First-principles data

With r2SCAN, we obtain for LaYCu2O4 (space group P-3m1) a V/N of 17 Å³/atom.

Calculations on tantalum tungsten nitride (TaWN2) (space group Pmc21) with OFR2 yield a V/N of 12 Å³/atom.

With CHGNet 0.3.0+D3(BJ) (machine-learned potential), we obtain for Te2Se (space group P63mc) (at p = 6 GPa) a V/N of 25 Å³/atom.

Calculations on tin niobium gallium antimonide (SnNb2GaSb2) (space group P-4m2) with HSE06 yield a V/N of 20 Å³/atom.

With r2SCAN, we obtain for GdOBr (space group P4/nmm) a V/N of 22 Å³/atom.

With HSE06, we obtain for yttrium scandium indium nitride (YScInN3) (space group Imm2) a V/N of 13 Å³/atom.

With MACE-MPA-0 (machine-learned potential), we obtain for hafnium tantalum nitride (Hf2TaN) (space group Cmmm) a V/N of 16 Å³/atom.

With PBEsol, we obtain for intermetallic TiZn (space group Cmmm) a V/N of 15 Å³/atom.

As measured, TiHg (P4/mmm) has a volume of 18.29 Å³/atom (diffraction). With HSE06, we obtain for intermetallic TiHg (space group P4/nmm) a V/N of 19 Å³/atom.

With MS-B86bl, we obtain for ZrFeRhGa (space group F-43m) (at 12 GPa) a V/N of 14 Å³/atom.

Calculations on AgCuCdSnS4 (space group I-4) with r2SCAN yield a V/N of 23 Å³/atom.

With PET-MAD-S 1.6 (machine-learned potential), we obtain for Ag4Si (space group Cmmm) a V/N of 18 Å³/atom.